Simulation summary

Calculations on SnSi₁₁ [Cm] (biaxially strained by +1.5% in the (001) plane) with HSE06@PBE (remark: doubtful: the step to a band edge, which was taken from another method's bands, may not hold here) yield a computed band gap of 0.72 eV.
In experiments on unstrained Li2O (Fm-3m), the optical gap is 6.6 eV (optical absorption). With GW (G0W0 from PBE), we obtain for Li2O [Fm-3m] (-1% biaxial strain in the (111) plane) a computed band gap of 7.36 eV.
As measured, unstrained LaRu2P2 (I4/mmm) has a band gap of 0 eV (a metal, no gap). With RPBE, we obtain for LaRu₂P₂ [I4/mmm] (lattice parameters set to LaNi₂P₂ values) a computed band gap of 0.00 eV.
With vdW-DF-C09, we obtain for NbWC [P3m1] (+1% axial strain along [112̄0] at fixed cross-section) a computed band gap of 0.00 eV.
In experiments on MgZn2O3 (alloy, P63mc), the band gap is 3.99 eV (film, optical transmission). Calculations on MgZn₂O₃ [P6₃mc] (under 3 GPa) with HSE06@PBE yield a computed band gap of 3.26 eV.
When unstrained PtGe (Pnma) is measured, the band gap is 0 eV (a metal, no gap). Calculations on PtGe [P-3m1] (on the lattice of SnGe) with PBEsol yield a computed band gap of 0.00 eV.
With revTPSS, we obtain for Mg₄AuBi₂Sb₃ [Pm] a computed band gap of 0.00 eV.
With MS2, we obtain for ZnSnBi₂ [R3m] a computed band gap of 0.00 eV.
Calculations on a sheet of In2TeSe (-2% uniaxial strain in its plane, at right angles to a shortest lattice vector) with PBEsol yield a computed band gap of 1.03 eV.
With PBE+D3(BJ), we obtain for Ta₃SeI₇ [P6₃mc] (under 8 GPa) a computed band gap of 0.52 eV.
Calculations on HfPtSe₄ [P2/m] ((100) in-plane biaxial strain of +2.4%, no out-of-plane cell relaxation) with PBE+D3(BJ) (remark: doubtful: the gap is so narrow that the bands may be crossed or inverted) yield a computed band gap of 0.06 eV.
With HSE06, we obtain for Na₂Nb₂O₃Te₃ [R3m] a computed band gap of 0.00 eV.
As measured, BaFBr (P4/nmm) has a band gap of 8.3 eV (excitation spectrum threshold). Calculations on matlockite-type BaFBr with LDA yield a computed band gap of 4.56 eV.
Calculations on YNb [R-3m] with PBE yield a computed band gap of 0.00 eV.
Calculations on MoHf₂C₃ [P6₃mc] (uniaxially strained by +3% along [112̄0]) with PBE yield a computed band gap of 0.00 eV.
With PBE, we obtain for a 2D sheet of WMoSe₄ a computed band gap of 1.56 eV.
Calculations on InBSb₂ [R3m] (under 3 GPa) with AM05 yield a computed band gap of 0.00 eV.
With GW (G0W0 from PBE), we obtain for Si₂GeO₆ [C2] a computed band gap of 7.94 eV.
With PBEsol, we obtain for ZrRuCo₅Ge₆ [Cmm2] a computed band gap of 0.00 eV.
Calculations on CoSbO₄ [I4̄m2] (biaxially strained by +0.8% in the (100) plane) with LDA yield a computed band gap of 0.00 eV.
Calculations on SnPb₄SSe₄ [I4mm] with r2SCAN+rVV10 yield a computed band gap of 0.18 eV.
With LDA, we obtain for Co2FeAl [Cmmm] (Cmmm order with 67% unlike pairs) a computed band gap of 0.00 eV.
In the lab, Al0.5In0.5N (alloy, wurtzite, P63mc) shows an optical gap of 2.56 eV (film, sputtered on sapphire, degenerate n-type 10^20-10^21 cm-3, Burstein-Moss shifted). Calculations on AlInN₂ [Cmmm] (lattice parameters set to ScInN₂ values) with PBEsol yield a computed band gap of 0.69 eV.
With PBEsol0, we obtain for CaFCl [P4/nmm] (biaxially strained by -1.5% in the (001) plane) a computed band gap of 7.79 eV.
With GLLB-SC, we obtain for BaPbTi₂O₆ [Fm3̄m] a computed band gap of 3.47 eV.
Calculations on SnTe₂ [P6₃mc] with HSE06 yield a computed band gap of 0.00 eV.
With vdW-DF, we obtain for Zn₃GeO₄ [Cm] (lattice parameters set to Sn₃GeO₄ values) (remark: doubtful: so small a gap may close between the k-points) a computed band gap of 0.08 eV.
With PBE, we obtain for CdZnSnGeO6 [R3] (+3.6% shear strain between [0001] and [1-100]) a computed band gap of 1.48 eV.
Calculations on CdTiH₃F₃ [Pmmm] with rev-vdW-DF2 yield a computed band gap of 0.00 eV.
Experiment gives unstrained AgCl (Fm-3m) a band gap of 3.2 eV (indirect). Calculations on AgCl [F-43m] (+1% uniaxial strain along [110]) with GW (G0W0 from PBE) yield a computed band gap of 2.80 eV.
With PBE, we obtain for SnBi₂Te₄ [I4̄m2] (under 4 GPa) a computed band gap of 0.00 eV.
Calculations on SnSi₅ [Imm2] with GLLB-SC yield a computed band gap of 0.65 eV.